First-principles data

| compound | space group | system | expt. | functional | remark | V/N [A^3/atom] |
|---|---|---|---|---|---|---|
| PdSi | #63 | - | PdSi (Pnma): volume 14.65 Å³/atom (diffraction) | DFT (r2SCAN) | - | 15.4 |
| fluorite-type PtSn2 | Fm-3m | - | volume 22.25 Å³/atom (diffraction) | MACE-MPA-0 (machine-learned potential) | - | 23.5 |
| Rb4NaH5 | R-3m | - | - | DFT-PBEsol | - | 23.4 |
| HfZrTiTeO₅ | #1 | - | - | rVV10 | - | 17.6 |
| Ba₃MgN | #221 | - | - | WC | - | 35.2 |
| BaSrIn₂O₆ | #225 | - | - | SOGGA | - | 14.5 |
| MgCdZn₂S₄ | #111 | +2% biaxial strain in the (001) plane | - | hybrid DFT (HSE06) | - | 22.2 |
| Al₂B₃N₅ | #44 | - | - | PET-OMAD-S+D3(BJ) (machine-learned potential) | - | 7.5 |
| Hf₄Ir₄BiSb₃ | #215 | - | - | hybrid DFT (HSE06) | - | 21.0 |
| FrKI₂ | #166 | +1.5% biaxial strain in the (0001) plane | - | BEEF-vdW | - | 56.9 |
| CrRh2 | Immm | - | - | hybrid DFT (HSE06) | not the ground state; doubtful | 12.8 |
| Co₃N | #182 | -2.25% biaxial strain in the (11-20) plane | - | HISS | doubtful: the cell isn't fully relaxed | 11.5 |